{"compound": "Nb3Al2", "space_group": "P4/mbm, no. 127", "system": "under 10 GPa", "method": "r2SCAN", "mean atomic volume [Å3/atom]": 16.2}
{"compound": "Pu4BiPb3", "space_group": "Pm-3m, no. 221", "method": "PET-OMat-S (machine-learned potential)", "remark": "not the ground state", "mean atomic volume [Å3/atom]": 33.0}
{"compound": "Hf5C4N", "space_group": "R-3m, no. 166", "method": "PBEsol", "mean atomic volume [Å3/atom]": 12.1}
{"compound": "Be2Zn2STe3", "space_group": "Pmm2", "system": "at 0.5 GPa", "method": "r2SCAN", "mean atomic volume [Å3/atom]": 23.1}
{"compound": "Rb2CuAgHfTe4", "space_group": "C222, no. 21", "system": "under 1 GPa", "method": "r2SCAN", "mean atomic volume [Å3/atom]": 32.4}
{"compound": "Ni3AuSn2", "space_group": "P6/mmm", "method": "r2SCAN", "mean atomic volume [Å3/atom]": 16.7}
{"compound": "K2Ag", "space_group": "P6/mmm", "method": "r2SCAN", "mean atomic volume [Å3/atom]": 37.9}
{"compound": "BaRu2SiP", "space_group": "I4mm, no. 107", "method": "LDA", "mean atomic volume [Å3/atom]": 18.8}
{"compound": "Zn6S2Te3Se", "space_group": "P1, no. 1", "system": "under 2 GPa", "method": "HSE06", "mean atomic volume [Å3/atom]": 23.9}
{"compound": "LaCo2GeSb", "space_group": "P4/nmm, no. 129", "method": "PET-OMat-S (machine-learned potential)", "mean atomic volume [Å3/atom]": 18.6}
{"compound": "SiSn", "space_group": "P63mc", "method": "PET-OMat-S (machine-learned potential)", "mean atomic volume [Å3/atom]": 28.0}
{"compound": "W6CoPtNi4", "space_group": "Amm2, no. 38", "system": "biaxial ε∥ = -4.5%, (100) plane", "method": "HSE06", "mean atomic volume [Å3/atom]": 12.6}
{"compound": "CoNiCu4Al4", "space_group": "Cm, no. 8", "method": "r2SCAN", "mean atomic volume [Å3/atom]": 12.9}
{"compound": "BaNiBr6", "space_group": "R-3m, no. 166", "method": "r2SCAN", "mean atomic volume [Å3/atom]": 29.3}
{"compound": "Hg2Cd2S2TeSe", "space_group": "Cm, no. 8", "system": "Cm atomic arrangement", "method": "PET-OMAD-S (machine-learned potential)", "mean atomic volume [Å3/atom]": 28.1}
{"compound": "Ir2Cu5", "space_group": "R-3m", "method": "PBEsol", "mean atomic volume [Å3/atom]": 12.4}
{"compound": "MnO2", "space_group": "Pnnm, no. 58", "method": "PET-OMat-S (machine-learned potential)", "mean atomic volume [Å3/atom]": 9.8, "experiment": "MnO2 (P42/mnm): volume 9.24 Å³/atom (diffraction)"}
{"compound": "ZrW2AlC2", "space_group": "P63/mmc, no. 194", "method": "SevenNet-l3i5 (machine-learned potential)", "mean atomic volume [Å3/atom]": 13.4}
{"compound": "PdSi2", "space_group": "I4/mmm, no. 139", "method": "PET-MAD-S 1.6 (machine-learned potential)", "remark": "doubtful: it relaxed to a cell whose proportions differ from the given one's by over 8%", "mean atomic volume [Å3/atom]": 14.3}
{"compound": "Co4Mn3Fe", "space_group": "Im-3m", "method": "r2SCAN", "mean atomic volume [Å3/atom]": 11.5}
{"compound": "Sn6SiGe3", "space_group": "Imm2, no. 44", "system": "under 0.5 GPa", "method": "HSE06", "mean atomic volume [Å3/atom]": 29.4}
{"compound": "Cs2Ca2H2Cl3F", "space_group": "Cmme", "method": "PBEsol", "mean atomic volume [Å3/atom]": 24.9}
{"compound": "Ni3AgIn4", "space_group": "P4/mmm, no. 123", "system": "ordered P4/mmm structure with 50% unlike-atom pairs", "method": "PBEsol", "mean atomic volume [Å3/atom]": 16.0}
{"compound": "Lu3O", "space_group": "P6322", "method": "PBEsol", "mean atomic volume [Å3/atom]": 20.3}
{"compound": "Cs2MnF6", "space_group": "P-3m1, no. 164", "method": "mBEEF", "mean atomic volume [Å3/atom]": 18.8}
{"compound": "Sc4InGa2N7", "space_group": "R-3m", "system": "at 4.5 GPa", "method": "PBEsol", "mean atomic volume [Å3/atom]": 10.7}
{"compound": "PbZnS2", "space_group": "P4/mmm, no. 123", "method": "SOGGA", "mean atomic volume [Å3/atom]": 20.8}
{"compound": "ZrNi2Hg3", "space_group": "P6/mmm, no. 191", "method": "PET-OMat-S (machine-learned potential)", "mean atomic volume [Å3/atom]": 18.9}
{"compound": "Hf2ZrSnS8", "space_group": "P1, no. 1", "system": "Cm atomic arrangement", "method": "SevenNet-l3i5+D3(BJ) (machine-learned potential)", "mean atomic volume [Å3/atom]": 21.9}
{"compound": "NiTeBr", "space_group": "C2/m", "method": "rev-vdW-DF2", "mean atomic volume [Å3/atom]": 22.5}
{"compound": "CrCoGe", "space_group": "P-62m, no. 189", "method": "r2SCAN", "remark": "doubtful: it relaxed to a cell whose proportions differ from the given one's by over 8%", "mean atomic volume [Å3/atom]": 13.0, "experiment": "CrCoGe (P63/mmc): volume 12.43 Å³/atom (300 K, diffraction)"}
{"compound": "La5As4Bi", "space_group": "I4/mmm, no. 139", "method": "PBEsol", "mean atomic volume [Å3/atom]": 29.9}